DFT results

[vdW-DF2] CdSr₂MoO₅ in Immm: calculated smallest direct gap = 0.846 eV
[PET-OMat-S (machine-learned potential)] Mg5ZnSe5Te in P3: elastic constant C44 = 14.97 GPa, Poisson's ratio (Hill average) = 0.331, longitudinal speed of sound in a polycrystal = 4.324 km/s, transverse speed of sound in a polycrystal = 2.172 km/s, elastic Debye temperature = 240.2 K
[LDA+U] Sr₂FeAsO₆ in I4/m, FM state: calculated band gap = 1.1 eV
[DFT (PBEsol)] zinc silicon nitride (ZnSiN₂) in R3m: lowest optical phonon at the zone centre (negative if imaginary) = 164.4 cm⁻¹
[SevenNet-l3i5 (machine-learned potential)] Ti3Pt2NiSi3 in Cc: energy of formation = -0.9 eV per atom
[PET-OMAD-S (machine-learned potential)] PtRhNiAl3 in I4/mmm: volume = 13 Å³ per atom
[mBEEF] Cu₂TiS₂Te in Imm2: hole mass (harmonic mean over directions) = 0.582 m_e
[optPBE-vdW] tin selenide (SnSe) in Pm3̄m: volume = 26 Å³ per atom [measured: SnSe (Fm-3m): volume = 27.27 Å³/atom (diffraction)]
[PBEsol+SOC] hexagonal triuranium octoxide, initial space group P6̄2m (remark: doubtful): largest spin moment on one atom = 0.442 μB, largest orbital moment on one atom, in size = 0.617 μB, energy relative to the Cmmm structure = -0.88 meV/atom
[MACE-MPA-0 (machine-learned potential)] ZrVMoN₃ in I4mm: energy of formation = -1.0 eV per atom
[HSE06 hybrid DFT] Cs₂NaYbCl₆ in Fm3̄m, under biaxial strain of -2.4% in the (001) plane: volume = 30 Å³ per atom
[DFT (PBEsol)] InVO4 in I41/a, on the lattice of ScVO4 (remark: doubtful): hole mass (harmonic mean over directions) = 1.627 m_e